Calculated properties

Crystal, Symmetry, Case, Functional, Remark, Maximum atom-resolved spin moment [μ_B], experiment
TiMnIrGe, F-43m, "(110) surface, 4.2 Å film", PBEsol, doubtful, 2.361, -
CoAl2S4, I41/amd, -, r2SCAN+rVV10, not the ground state, 2.419, -
VTi2HfSe8, -, 2D sheet, HSE06, "doubtful: the cells may be in different spin or electronic states, so their differences needn't come from the stated change", 1.834, -
monoclinic BiMnS2Br, "C2/m, No. 12", -, r2SCAN, not the ground state, 4.546, -
orthorhombic VRb2F5, "Immm, No. 71", -, HSE06, -, 1.874, -
Zn3CoF8, C2/m, -, r2SCAN, -, 2.765, -
hexagonal Ga2NiSc6, "P-62m, No. 189", -, r2SCAN, -, 0.374, -
tetragonal TiTa2O6, "P42/mnm, No. 136", "(001)-oriented surface, 8.9 Å film", r2SCAN+rVV10, -, 0.000, -
NdB3O6, C2/c, -, r2SCAN, -, 2.667, -
monoclinic manganous carbonate (MnCO3), "P2/c, No. 13", "(001)-oriented surface, 11.6 Å film", HSE06, not the ground state, 4.462, -
L12 Pd3Fe, -, -, MGGAC, -, 3.528, "ordered moment 2.73 μB (ordered AuCu3 type, for Fe)"
monoclinic Sc4Y3GdO12, "Pm, No. 6", -, SCAN+rVV10, -, 6.836, -
FeCr2S4, C2/m, "(001) surface, 10.2 Å film", r2SCAN, -, 3.249, -
rhombohedral praseodymium orthoaluminate, -, -, r2SCAN, -, 1.845, -
orthorhombic bismuth iron oxide, -, "(001)-oriented surface, 8.1 Å film", r2SCAN, not the ground state, 4.063, -
perovskite CrInO3, -, "(100)-oriented surface, 10.7 Å film", HISS, not the ground state, 2.597, -